An atomically thin sheet of TiSSe was studied in LDA, where its density of states within about 0.2 eV of the Fermi energy equals 0.273 states/eV per atom and its mean in-plane stiffness (2D Young's modulus) equals 69.46 N/m. Within SevenNet-0 (machine-learned potential), Al₆P₅As (space group P3m1, No. 156) is found to have a C44 of 29.20 GPa. Within EAM (force field), hexagonal close-packed platinum ((0001) plane strained biaxially by +3%) is found to have a frequency of the lowest Γ-point optical mode (negative values denote imaginary frequencies) of 63.11 cm-1. Sn3SiO8 (space group Cmmm) was studied in SevenNet-0 (machine-learned potential), where its frequency of the lowest Γ-point optical mode (negative values denote imaginary frequencies) equals 116.8 cm-1. ZnK₄P₂ (space group C222₁, No. 20) ((001) plane strained biaxially by +3%) was studied in r²SCAN, where its volume per atom equals 32.8 A^3/atom. As measured, unstrained ZnK4P2 (R-3m) has a volume of 34.53 Å³/atom (diffraction). Al₆V₃Hf₃C₁₀ (space group P-3m1, No. 164) (-2.25% biaxial strain in (0001), no Poisson relaxation) was studied in GGA-PBEsol, where its average nearest-neighbour interatomic distance equals 2.028 angstrom, its d_min(Hf–first shell) equals 2.227 angstrom and its longest Hf–X distance (X = first-shell neighbor) equals 2.369 angstrom. CdS (space group P63mc) was studied in GGA-PBE (remark: without LO-TO splitting), where its highest Γ-point phonon frequency equals 281 cm-1. When CdS (F-43m) is measured, the highest zone-centre phonon is 246 cm⁻¹ (film, 4.1 nm, 100 K, in situ resonant Raman). Within GGA-PBEsol, Pb₂Mg₂TeSe₃ (space group R3m, No. 160) is found to have a harmonic mean of the directional hole effective masses of 0.594 m₀. CuAgO₂ (space group C2/m, No. 12) ((001) plane strained biaxially by -1%) was studied in PBE+rVV10L, where its density of states within about 0.2 eV of the Fermi energy equals 0.340 states/eV per atom, its mean carrier speed at the Fermi energy equals 2.117 10⁵ m/s, its elastic strain energy equals 1.201 meV atom⁻¹ and its ⟨σ_∥⟩ (tension positive) equals -1.346 GPa. AuCs₂AsCl₆ (space group Fm-3m, No. 225) was studied in RPBE (remark: doubtful: so small a gap may close between the k-points), where its calculated bandgap equals 0.03 eV. Within r²SCAN, AlNbN₂ (space group P-3m1, No. 164) is found to have a frequency of the lowest Γ-point optical mode (negative values denote imaginary frequencies) of 215.8 cm-1. Al5P4As (space group R3m) (on the lattice of Ga5P4As) was studied in GGA-PBE, where its average nearest-neighbour interatomic distance equals 2.393 angstrom and its Al-site bond length averaged over the 4 nearest neighbours equals 2.405 angstrom. Within PET-MAD-S 1.6 (machine-learned potential), PbSiGe₂ (space group P3m1, No. 156) is found to have a heat of formation of 0.25 eV per atom. Within PBE0@PBE, ZrHf₃O₈ (space group Cmmm, No. 65) is found to have a calculated minimum direct band gap of 6.134 eV. Within r²SCAN, AlTi₂C MAX phase (remark: doubtful: it includes the strain energy of another functional's geometry) is found to have a heat of formation of -0.81 eV per atom. Within GGA-PBEsol, a sheet of GeSe is found to have an IP of 4.51 eV. cubic SrTiO3 (space group Pm-3m) (+1% biaxial strain in the (001) plane) was studied in GGA-PBE, where its volume per atom equals 12.4 A^3/atom. In the lab, unstrained SrTiO3 (Pm-3m) shows a volume of 11.85 Å³/atom (diffraction). GaAlIn₂P₃As (space group Amm2, No. 38) was studied in GGA-PBEsol, where its heat of formation equals -0.30 eV per atom. Within GGA-PBE, Zr2TiCrN4 (space group P2/m) is found to have a density of states within about 0.4 eV of the Fermi energy of 0.424 states/eV per atom and a maximum atom-resolved spin moment of 1.835 μB. CoFeF₄ (space group Cmmm, No. 65) (-1.6% [010] uniaxial strain) was studied in SevenNet-0 (machine-learned potential), where its frequency of the lowest Γ-point optical mode (negative values denote imaginary frequencies) equals 55.38 cm-1. CsCl-type MgSc was studied in MACE-MPA-0 (machine-learned potential), where its volume per atom equals 23.2 A^3/atom. Within GGA-PBEsol, Ga₂Pt₈Te (space group P4/mmm, No. 123) is found to have a crystal density of 17.24 g/cm³, an average nearest-neighbour interatomic distance of 2.721 angstrom, a unit cell dimension a of 3.930 angstrom, a c of 11.40 angstrom and a Ga-site bond length averaged over the 12 nearest neighbours of 2.758 angstrom. Mg₃P (space group Pm-3m, No. 221) was studied in GGA-PBEsol, where its volume per atom equals 18.6 A^3/atom. Al₅In₂As₅Sb₂ (space group R3m, No. 160) was studied in PET-OMat-S (machine-learned potential), where its shear modulus (VRH average) equals 30.02 GPa, its Hill Young's modulus E_H equals 76.35 GPa, its C11 equals 99.58 GPa, its C12 equals 34.56 GPa, its C13 equals 30.87 GPa and its C33 equals 109.8 GPa. Within GGA-PBEsol, SnCdSe₂ (space group P3m1, No. 156) (constrained to the CdZnSe₂ lattice) is found to have a density of states within about 0.2 eV of the Fermi energy of 0.211 states/eV per atom and a mean carrier speed at the Fermi energy of 5.186 10⁵ m/s. Within PET-OMat-S (machine-learned potential), InBAs2 (space group P3m1) is found to have a volume per atom of 21.0 A^3/atom. Within LDA, GaBNSb (space group R3m, No. 160) (remark: doubtful: it includes the strain energy of another functional's geometry) is found to have a heat of formation of -0.07 eV per atom. cobalt aluminide (space group Pmm2, No. 25) (-0.75% [001] uniaxial strain) was studied in GGA-PBE, where its unit cell dimension a equals 3.093 angstrom, its lattice parameter b equals 4.028 angstrom, its c equals 7.847 angstrom, its crystal density equals 5.837 g/cm³, its average nearest-neighbour interatomic distance equals 2.428 angstrom and its d_min(Al–first shell) equals 2.385 angstrom. Measurements on unstrained CoAl (B2, Pm-3m) find a density of 6.14 g/cm³ (from lattice parameters). Hf3CrN4 (space group Pm-3m) (on the lattice of Hf3TiN4) was studied in GGA-PBE, where its bulk modulus B_0 equals 252 GPa. An atomically thin sheet of Bi₅SbSeTe₈ (+2% equibiaxial in-plane strain) was studied in GGA-PBEsol, where its electron effective mass m* equals 0.09 m₀. ReMoSe₄ (space group P-6m2, No. 187) (constrained to the MoReS₄ lattice) was studied in LDA, where its density of states within about 0.2 eV of the Fermi energy equals 0.453 states/eV per atom. An atomically thin sheet of WNbS₂Se₂ (-0.75% equibiaxial in-plane strain) was studied in r2SCAN+rVV10, where its vacuum work function equals 5.79 eV.